monoclinic Fe1 O4 Zr1 (space group #15) by r2SCAN+U => total magnetic moment per atom 0.00 Bohr magnetons per atom
tetragonal Ba5 Nb2 Rb1 Te10 (space group #97) by r2SCAN (remark: the magnetic order is undecided) => total magnetic moment per atom 0.06 Bohr magnetons per atom
Pt3Hg2Se2 (space group R-3m) by r2SCAN => total magnetic moment per atom 0.00 Bohr magnetons per atom
SrSnGeO5 (space group Pbam) by r2SCAN => total magnetic moment per atom 0.00 Bohr magnetons per atom
ZrFeSb (space group F-43m) by r2SCAN => total magnetic moment per atom 0.33 Bohr magnetons per atom
triclinic Co1 Ir1 O3 (space group #2) by r2SCAN+U => total magnetic moment per atom 0.00 Bohr magnetons per atom
CsPaSe3 (space group P63/mmc) by HSEsol => total magnetic moment per atom 0.00 Bohr magnetons per atom
LiFe2Mo3N6 (space group Cmcm) by PBEsol => total magnetic moment per atom 0.00 Bohr magnetons per atom
monoclinic Al2 Cu1 Si1 Te6 (space group #4) by r2SCAN+rVV10 => total magnetic moment per atom 0.00 Bohr magnetons per atom
monoclinic Ag1 Bi2 Ga1 O5 (space group #7) by r2SCAN+rVV10 => total magnetic moment per atom 0.00 Bohr magnetons per atom
tetragonal Ba1 O6 U2 (space group #123) by r2SCAN+U => total magnetic moment per atom 0.00 Bohr magnetons per atom
LaY2GaO6 (space group P21) by r2SCAN => total magnetic moment per atom 0.00 Bohr magnetons per atom
rhombohedral Cr6 Lu2 Mo1 N9 (space group #148) by HSE06 => total magnetic moment per atom 0.00 Bohr magnetons per atom
orthorhombic cuprous ferrite (space group #62) by HSE06 => total magnetic moment per atom 0.00 Bohr magnetons per atom [experiment: CuFeO2 (delafossite, rhombohedral, R-3m): saturation moment per atom 1.25 μB (powder, in a saturating field, 8 K, pulsed-field magnetization)]
ZnGaSnSb3 (space group Cc) by r2SCAN+rVV10 => total magnetic moment per atom 0.00 Bohr magnetons per atom
B2 strontia by r2SCANh => total magnetic moment per atom 0.00 Bohr magnetons per atom